How well do first-principles methods describe Sm3CoGaS7 (P63)?

Lattice constant a: measured: 9.728 Å (powder XRD) | calculated: DFT-PBE 9.702 Å
Lattice constant c: measured: 6.082 Å (powder XRD) | calculated: DFT-PBE 6.223 Å